Simulation summary

- HgPt(CN)<sub>2</sub> (Pmn2<sub>1</sub>, No. 31): r2SCAN+rVV10 magnetic moment 0.0 Bohr magnetons per atom
- LiLaC4 (P4/mmm): r²SCAN magnetic moment 0.0 Bohr magnetons per atom
- rock-salt strontium telluride (Fm-3m, No. 225): r2SCAN+rVV10 magnetic moment 0.0 Bohr magnetons per atom
- NaSbN2 (R-3m): r²SCAN magnetic moment 0.0 Bohr magnetons per atom
- BaThAs<sub>2</sub> (R-3m, No. 166): r2SCAN+rVV10 magnetic moment 0.0 Bohr magnetons per atom
- LaPt<sub>2</sub>Sn<sub>2</sub> (Pmmn, No. 59): r²SCAN magnetic moment 0.0 Bohr magnetons per atom
- Li<sub>11</sub>Mn<sub>2</sub>Cl<sub>15</sub> (Immm, No. 71): r2SCAN+U+rVV10 magnetic moment 0.0 Bohr magnetons per atom
- ytterbium oxychloride (YbOCl) (R-3m, No. 166): r2SCAN+rVV10 (remark: the magnetic order is undecided) magnetic moment 0.3 Bohr magnetons per atom [experiment: saturation moment per atom 0.5333 μB (layered trigonal R-3m, single crystal, in a saturating field, along c, 1.8 K, vibrating sample magnetometry)]